Simulation summary

C2SiZr (P3m1, #156), P3m1 order with 12% unlike pairs by PET-OMAD-S (machine-learned potential) -> formation energy -0.1 eV/atom
AsKMg (P63mc, #186) by PET-OMat-S (machine-learned potential) -> formation energy -0.5 eV/atom
Ag2PbS5Sn (P3m1, #156) by vdW-DF-cx -> formation energy -0.3 eV/atom
Au6GdIn6 (C2/m, #12) by PBE+U -> formation energy -0.3 eV/atom
In2TeS (P4/mbm) by PET-MAD-S 1.6 (machine-learned potential) -> formation energy -0.5 eV/atom
CoPtB (Ima2) by r²SCAN (remark: doubtful: it includes the strain energy of another functional's geometry) -> formation energy 0.0 eV/atom
ordered In0.25Al0.5Ga0.25As0.75Sb0.25 (P1, #1), P1 order with 54% unlike pairs by PBEsol (remark: doubtful: it relaxed to a cell whose proportions differ from the given one's by over 8%) -> formation energy -0.3 eV/atom
AlAs6B5 (Amm2, #38) by LDA (remark: doubtful: it includes the strain energy of another functional's geometry) -> formation energy 0.5 eV/atom
ordered Hf0.5Zr0.5SiO4 (P2, #3) by PBEsol -> formation energy -3.0 eV/atom
ordered In0.6Ga0.2Al0.2As (Cm, #8) by revPBE+D3(BJ) (remark: doubtful: it includes the strain energy of another functional's geometry) -> formation energy -0.2 eV/atom
Li2PtGa (F-43m) by r²SCAN -> formation energy -0.7 eV/atom
CdPbSTe (P3m1, #156) by PET-MAD-S 1.6 (machine-learned potential) -> formation energy -0.5 eV/atom
AgHSeSr (P4/nmm, #129) by PBEsol -> formation energy -0.8 eV/atom
HfPt2S6 (C2/m) by PBE (remark: doubtful: it includes the strain energy of another functional's geometry) -> formation energy -0.8 eV/atom
CoF6K2Zn (P4/mmm, #123) by PBE+U -> formation energy -2.7 eV/atom
beta-Si3N4 (P63/m) by r²SCAN -> formation energy -1.3 eV/atom [observed: formation enthalpy -828 kJ/mol, or -1.226 eV/atom (powder, 298.15 K, fluorine combustion calorimetry)]
AsFK4 (R-3m, #166) by PBEsol -> formation energy -1.0 eV/atom
ordered GeS0.25Te0.75 (Pm, #6) by rev-vdW-DF2 -> formation energy -0.1 eV/atom
copper indium oxide (P3m1, #156) by r²SCAN (remark: doubtful: it includes the strain energy of another functional's geometry) -> formation energy -1.0 eV/atom
Na4NiPdAs4 (C2/m) by PET-OMat-S (machine-learned potential) -> formation energy -0.4 eV/atom
Hf3S8Sn (P-4m2, #115) by vdW-DF-cx (remark: doubtful: it includes the strain energy of another functional's geometry) -> formation energy -1.2 eV/atom
Al2GaN3 (P3m1, #156) by MACE-MPA-0+D3(BJ) (machine-learned potential) -> formation energy -1.2 eV/atom
NiRuSi4 (R-3m, #166) by MACE-MPA-0 (machine-learned potential) -> formation energy -0.3 eV/atom
AgNiSn2 (P-3m1, #164) by PET-OMat-S (machine-learned potential) -> formation energy -0.1 eV/atom